Computed values

At the PET-OMAD-S (machine-learned potential) level, In2AlN3 (P-3m1) (remark: without LO-TO splitting) shows a top optical phonon of 591 cm⁻¹.
At the DFT-r2SCAN level, TaIrNiAl (P4mm) (remark: without LO-TO splitting) shows a top optical phonon of 345 cm⁻¹.
According to DFT (LDA), wurtzite BP has a theoretical band gap of 0.79 eV. Experiment gives BP (F-43m) a band gap of 2.1 eV.
According to DFT-PBEsol, ZrSc₃Ru₄ (Im-3m) has a density of states within about 0.4 eV of the Fermi level of 0.739 states/eV per atom, a shear modulus (Hill average) of 74.04 GPa, a Young's modulus (Hill average) of 193.9 GPa, a highest zone-centre vibration of the computed cell of 266.7 cm⁻¹, an energy of mixing from ZrRu and ScRu in the Pm-3m structure of -36.15 meV/atom and a Poisson's ratio (Hill average) of 0.310.